La4Cu6MnS10 (P-1); vdW-DF3-opt2; lattice constant a: 6.511 Å; lattice constant b: 7.289 Å; lattice constant c: 8.785 Å; cell angle α: 83.35 degrees; cell angle β: 74.33 degrees; cell angle γ: 89.87 degrees
Rh2Si (Pnma); rVV10; lattice constant a: 5.565 Å; lattice constant b: 3.979 Å; lattice constant c: 7.456 Å [experiment: a = 5.41, b = 3.93, c = 7.38 Å (X-ray diffraction, on the paper's own axes)]
antifluorite magnesium plumbide; PBE0; lattice constant a: 6.828 Å [experiment: a = 6.81 Å (cF12)]
thulium phosphate (I4_1/amd); PBE0; lattice constant a: 6.821 Å; lattice constant c: 5.940 Å [experiment: a = 6.839, c = 5.986 Å (tetragonal)]
θ-Fe4Al13 (C2/m); MS2; lattice constant a: 15.295 Å; lattice constant b: 8.009 Å; lattice constant c: 12.318 Å; cell angle β: 107.81 degrees [experiment: a = 15.495, b = 8.084, c = 12.491 Å (monoclinic, powder XRD, on the paper's own axes)]
CaZn2N2 (P-3m1); r2SCAN; lattice constant a: 3.443 Å [experiment: a = 3.464, c = 6.01 Å (powder X-ray diffraction)]
Sc5Si3 (P6_3/mcm); HSE06+D3; lattice constant a: 7.758 Å; lattice constant c: 5.697 Å [experiment: a = 7.861, c = 5.812 Å (Mn5Si3 type)]
rhombohedral perovskite cesium germanium chloride; optB86b-vdW; lattice constant a: 7.552 Å; lattice constant c: 9.337 Å
fcc palladium; rev-vdW-DF2; lattice constant a: 3.914 Å [experiment: a = 3.89 Å (fcc)]
A15 Nb3Pb; optB88-vdW; lattice constant a: 5.366 Å [experiment: a = 5.27 Å (Cr3Si type)]
barium zinc pyrophosphate (P-1); RPBE; lattice constant a: 5.548 Å; lattice constant b: 8.015 Å; lattice constant c: 7.771 Å; cell angle α: 102.44 degrees; cell angle β: 97.00 degrees; cell angle γ: 93.28 degrees
RbAg2SbS4 (P3_221); HSE06+D3; lattice constant a: 6.567 Å; lattice constant c: 16.440 Å [experiment: a = 6.63, c = 16.7 Å (diffraction)]